AgPO3 [P21/c] | DFT (r2SCAN) | volume: 15.0 A^3/atom [experiment: volume 13.11 Å³/atom (diffraction)]
iridium tin arsenide (IrSnAs) [Pmn21] | DFT (LDA) | volume: 18.7 A^3/atom
K2PtCl6-type Tl2ZrCl6 | vdW-DF-cx | volume: 27.2 A^3/atom
strontium oxide (SrO) [P63/mmc] | r2SCAN+rVV10 | volume: 16.9 A^3/atom [experiment: SrO (Fm-3m): volume 17.18 Å³/atom (diffraction)]
calcium zinc aluminum germanide (CaZn4Al2Ge2) [P4/mmm] | DFT (r2SCAN) | volume: 17.4 A^3/atom
intermetallic LaAgBi2 [P4/nmm] | r2SCAN+rVV10 | volume: 28.1 A^3/atom
thallium copper selenide (Tl3Cu2Se3) [P4mm] | DFT (r2SCAN) | volume: 24.6 A^3/atom
scandium beryllium carbide (ScBe2C2) [P-3m1] | DFT (r2SCAN) | volume: 9.1 A^3/atom